Calculated properties

According to AM05, BaSrNiMoO6 [F-43m] has a volume per atom of 12.5 Å³ per atom. According to DFT-LDA, cubic Mg3InO [Pm-3m] has a volume per atom of 15.8 Å³ per atom. According to DFT-LDA, GeAs2Te4 [R-3m] has a volume per atom of 26.1 Å³ per atom. At the r2SCAN meta-GGA level, orthorhombic CuBiS2 [Fdd2] shows a volume per atom of 22.3 Å³ per atom. In the lab, CuBiS2 (Pnma) shows a volume of 21.85 Å³/atom (diffraction). At the HSE03 level, orthorhombic ScHfIr2 [Cmmm] shows a volume per atom of 17.1 Å³ per atom. At the r2SCAN meta-GGA level, Cd3SnTe4 [Pm-3m] shows a volume per atom of 29.0 Å³ per atom. According to r²SCAN+rVV10, monoclinic Y2TiMnGa2B [Cm] has a volume per atom of 18.9 Å³ per atom. At the DFT (PBEsol) level, monoclinic ZrNb2V3Ir2 [C2] shows a volume per atom of 15.4 Å³ per atom.